Ca2NH (#227), (001) face, slab thickness = 12.5 Å by HSE06 hybrid DFT => EA 1.22 eV
Zr3Ta3Al2C4 (P3m1), neutral Al-on-Zr antisite (site 3 of 3), 36-atom cell by DFT (PBEsol) => mean outward NN displacement Δr around the defect -0.066 Å, largest displacement of a host atom 0.072 Å
Mg4LaY (#216), Hf-on-Y substitution, substitution level 1/8 by r2SCAN meta-GGA => unit cell dimension a 8.633 Å, average of the 16 shortest interatomic distances from the doping site 3.565 Å, relative variation of the volume per atom -1.262 %
Y2ZrZn3 (P-3m1), (10-10) surface, 4.2 Å film by r2SCAN+SOC (remark: doubtful: it includes the strain energy of another functional's geometry) => surface formation energy 1.32 J/m2
PrCuSb2 (#129) by PBEsol+SOC => net magnetic moment μ 0.49 μ_B/atom; vs expt.: saturation moment per atom 0.35 μB (layered tetragonal, single crystal, in a saturating field, along c, 3 K, SQUID magnetisation)
AgCu2PS4 (#31), Ti-on-P substitution, substitution level 1/4 by MACE-MPA-0 (machine-learned potential) => substitution energy -2.80 eV
Nb8Ge (Fmmm), (010) surface, 9.7 Å film by r2SCAN meta-GGA => surface formation energy 2.72 J/m2
CuGaSiSe4 (I-4), neutral Li interstitial, 35-atom cell, from the pure elements by SevenNet-0 (machine-learned potential) => defect formation enthalpy ΔH_f -1.67 eV